Calculated properties

HSE run on CsDyZnSe3 [Cmcm] (remark: 4f levels left out) finished: theoretical band gap = 3.07 eV
r²SCAN run on rhombohedral SrCaTiGeO6 [R3, rhombohedral], (01-15)-oriented surface finished: surface energy = 1.16 J/m2
r²SCAN run on trigonal BiAl3Te6 [P-31c, trigonal], (10-10)-oriented surface (remark: may be polar) finished: surface energy = 0.20 J/m2
HSE run on tetragonal ordered Sn0.125Ge0.625Si0.25 [I-4, tetragonal] finished: energy of formation = 0.04 eV/atom
r2SCAN+U run on triclinic Nb7V8SiO32 [P1, triclinic] finished: volume = 10.5 Å³/atom
the Bethe-Salpeter equation (on r2SCAN's bands) run on monoclinic Zn2(NH2)F3 [P21/m, monoclinic], gap: HSE06 finished: binding energy of the lowest singlet exciton by the Bethe-Salpeter equation = 0.958 eV, height of the first bright exciton above the lowest singlet = 134 meV, separation of the lowest singlet from the first that isn't dark = 134 meV, total oscillator strength of the first bright exciton = 0.90 per nm³, best-polarised oscillator strength of the first bright exciton = 2.7 per nm³, height of the lowest singlet exciton above the lowest triplet = 220.3 meV
r2SCAN+rVV10 run on orthorhombic MgSiP2 [Pna21, orthorhombic] finished: theoretical band gap = 2.08 eV; vs observed: MgSiP2 (I-42d): band gap 2.2 eV
r2SCAN+rVV10, against HSE06's band edges run on orthorhombic PdS2 [Pbca, orthorhombic], hydrogen in an interstitial position finished: defect's donor level, below the conduction-band bottom = 0.48 eV, defect's acceptor level, above the valence-band top = 0.75 eV, defect's deepest level, from the nearer band edge = 0.48 eV, formation energy of interstitial H⁺ at the valence-band top = 0.76 eV
r2SCAN+rVV10 run on orthorhombic NaZn3GaTeSe4 [P212121, orthorhombic] finished: bulk modulus = 49 GPa
r²SCAN run on orthorhombic Ni5Pd [Cmmm, orthorhombic] finished: density = 9.77 g/cm³, energy above competing phases = 33 meV/atom, cohesive energy = 4.53 eV/atom, states at Fermi level = 1.23 per eV per atom
r2SCAN+rVV10 run on orthorhombic CaMg2Te3 [Pnnm, orthorhombic] finished: density = 3.98 g/cm³, energy above competing phases = 70 meV/atom, cohesive energy = 3.47 eV/atom
r2SCAN+rVV10 run on orthorhombic ScGaO3 [Pnma, orthorhombic] finished: bulk modulus = 164 GPa
r²SCAN run on tetragonal Ba4Ta6O13 [I4/mmm, tetragonal] finished: volume = 14.2 Å³/atom
HSE run on GaAlN2 [Pmc21] finished: volume = 10.9 Å³/atom
r²SCAN run on orthorhombic TiPt2 [Immm, orthorhombic] finished: energy above competing phases = 43 meV/atom, states at Fermi level = 0.57 per eV per atom
r²SCAN run on monoclinic InAs3O9 [Cc, monoclinic], (11-2)-oriented surface finished: surface energy = 0.81 J/m2
r²SCAN run on monoclinic Rb4Nb9O16 [C2/m, monoclinic], (001)-oriented surface finished: surface energy = 0.16 J/m2
GGA-PBEsol run on Cs2Zr9Ru12Al5Sn2 [P-4m2] finished: net moment = 0.00 μB/atom
r2SCAN+rVV10 run on orthorhombic La3InTe2 [Immm, orthorhombic] finished: density = 6.34 g/cm³, energy above competing phases = 26 meV/atom, cohesive energy = 4.82 eV/atom, states at Fermi level = 0.30 per eV per atom
r2SCAN+rVV10, with faces that a learned potential relaxed and DFT didn't run on tetragonal AgGaS2, face: (0 0 1) finished: formation energy of a 5 nm particle, from slabs that a learned potential relaxed and DFT didn't = -0.519 eV per atom
HSE06, as a correction to r2SCAN+rVV10 run on Cs6SiTeF8 [Fm-3m], (110) surface (remark: the crystal distorts in a learned potential) finished: ionisation energy by HSE06 = 2.35 eV, electron affinity by HSE06 = -1.11 eV
r²SCAN run on tetragonal Ba2YPd3 [P-4m2, tetragonal] finished: volume = 28.6 Å³/atom
r2SCAN+rVV10 run on Cs2CaO2 [Ibam] finished: net moment = 0.00 μB/atom
r²SCAN run on AlTaN2 [P63/mmc] finished: theoretical band gap = 1.24 eV